DFT results

Compound; Space group; System; Functional; Remark; Result; experiment
ScRhNi4; F-43m, No. 216; Co-for-Ni substitution, sublattice concentration 1/16; PBEsol+DMFT; -; "largest lasting magnetic moment of any d shell in the paramagnetic regime 0.903 μB; largest equal-time local magnetic moment of any d shell 1.623 μB"; -
anatase-type zirconium oxide; I41/amd, No. 141; -; MACE-MPA-0 (machine-learned potential); -; atomic volume 15.0 Å³/atom; ZrO2 (P21/c): volume = 11.88 Å³/atom (diffraction)
(110)-oriented ScHfIrCu surface; F-43m, No. 216; 4.5 Å slab; vdW-DF-cx; -; electron work function 3.09 eV; -
VW2Ge3Si3; I4mm, No. 107; In-for-Ge substitution (next to 1 Ge, 4 Si, 1 V and 4 W), sublattice concentration 1/12; DFT (r2SCAN); -; "lattice parameter a 3.252 Å; lattice constant c 24.15 Å; mean dopant–neighbour distance over the 10 closest atoms 2.747 Å; ΔV_atom/V_atom 1.442 %"; -
(100)-oriented RbAuS2 surface; Cmcm, No. 63; 14.2 Å slab; hybrid DFT (HSE06); -; IP 4.97 eV; -
Zr2PtSi2Ge; Pmn21, No. 31; -; DFT (PBEsol); -; theoretical band gap 0.00 eV; -
(100)-oriented silver metagermanate surface; Cmc21, No. 36; 9.7 Å slab; MS-PBEl; -; electron affinity χ 4.78 eV; -
(001)-oriented Ag2CuIn4 surface; C2/m, No. 12; 10.8 Å slab; hybrid DFT (HSE06); doubtful; density of states within about 0.2 eV of the Fermi energy 0.358 states/eV per atom; -
(100)-oriented alpha-vanadia surface; -; 5.3 Å slab; vdW-DF3-opt2; -; IP 8.47 eV; -
(010)-oriented ordered Ga0.2Al0.8P0.2As0.8 surface; Imm2, No. 44; 10.0 Å slab; AM05; -; electron affinity χ 4.28 eV; -
PtS; P42/m; Cu substituting for Pt (site 2 of 3), 1 in 16; hybrid DFT (HSE06); doubtful: it includes the strain energy of another functional's geometry; substitution energy 1.21 eV; -
Ag2HgSiS4; Pmn21, No. 31; Sb-for-Hg substitution, sublattice concentration 1/4; DFT (PBEsol); -; "total spin moment m_s of the cell 0.997 μB; maximum site-projected spin moment 0.230 μB"; -